First-principles data

Formula & Symmetry & System & Method & Remark & Result & experiment \\
\hline
ordered Hf$_{0.25}$Zr$_{0.75}$C & Pm$\bar{3}$m & - & DFT-r2SCAN & - & dimensionless electron–phonon coupling λ$_{el}$-ph 0.184; mean free path of electrons at 300 K 21.04 nm & - \\
CrMo$_3$Ru$_2$ & R$\bar{3}$m & biaxial ε$_∥$ = -1.2%, (11$\bar{2}$0) plane & DFT-r2SCAN & - & lattice parameter c 11.79 Å; density 10.41 g/cc; nearest-neighbor distance averaged over all atoms 2.571 Å; minimum distance from Cr to its nearest neighbors 2.435 Å; largest Cr–ligand distance in the first coordination shell 2.450 Å; strain component in the direction normal to (11$\bar{2}$0) 1.043 % & - \\
Sc2YGaN4 & R3m & on the lattice of Sc2InGaN4 & CAM-B3LYP & - & calculated E$_g$ 4.71 eV & - \\
Hf$_4$CN & Cmmm & - & DFT-PBEsol & - & B$_0$ 196 GPa & - \\
RbLiI2 & Immm & - & vdW-DF & - & formation energy per atom -1.88 eV per atom & - \\
lithium telluride & P6$_3$/mmc & - & PET-OMAD-S (machine-learned potential) & without LO-TO splitting & highest Γ-point phonon frequency 486 cm-1 & - \\
InYAuAg & F$\bar{4}$3m & - & DFT-PBEsol & - & volume per atom 20.3 Å^3/atom & - \\
magnesium hexafluorostannate & Fm$\bar{3}$m & under 8 GPa & DFT-r2SCAN & - & a 7.671 Å; density 3.781 g/cc; nearest-neighbor distance averaged over all atoms 1.906 Å; minimum distance from Mg to its nearest neighbors 1.902 Å; largest Mg–ligand distance in the first coordination shell 1.902 Å; change in cell volume -7.664 % & - \\
B19 WIr & Pmma & biaxial ε$_∥$ = -1.5%, (010) plane & DFT-r2SCAN & - & largest Ir–ligand distance in the first coordination shell 2.791 Å; strain component in the direction normal to (010) 0.893 % & - \\
ZnCd2HgS4 & P-42m & - & revM11 & - & calculated E$_g$ 6.32 eV & - \\
Cu$_3$Si$_2$ & C2/m & - & DFT-PBEsol & - & lowest zone-centre optic mode frequency (negative when imaginary) 125.5 cm-1 & - \\
VSn$_2$Se$_6$ & R$\bar{3}$ & - & HSE06+D3(BJ) & not the ground state; doubtful & lowest zone-centre optic mode frequency (negative when imaginary) -138.4 cm-1 & - \\
ordered Ga$_{0.4}$Al$_{0.6}$N & R3m & -3.6% (0001) biaxial strain, out-of-plane dimension fixed & evGW0@r2SCAN & - & calculated minimum direct band gap 5.041 eV & Ga0.4Al0.6N (alloy, wurtzite, P63mc): band gap = 4.72 eV (film, 295 K, optical transmission) \\
Co$_2$FeSi & Fm$\bar{3}$m & uniaxial strain ε = -3.6% along [001] & DFT-r2SCAN & - & near-Fermi-level density of states (DOS, window half-width ≈ 0.2 eV) 0.209 states/eV per atom; Fermi velocity averaged over the Fermi surface 7.815 10⁵ m/s; max. atomic spin moment m$_s$ 3.115 Bohr magnetons; strain energy per atom 11.24 meV atom⁻¹; applied uniaxial stress (σ > 0 for tension) -9.347 GPa & unstrained Co2FeSi (L2_1 full Heusler, Fm-3m): ordered moment = 2.6 μB (for Fe, 300 K, XMCD at L2) \\
Ta2ZnAl & Amm2 & - & HSEsol & without LO-TO splitting & highest Γ-point phonon frequency 387 cm-1 & - \\
Y$_2$Ir$_3$Zn & R$\bar{3}$m & - & DFT-HSE06 & - & formation energy per atom -0.80 eV per atom & - \\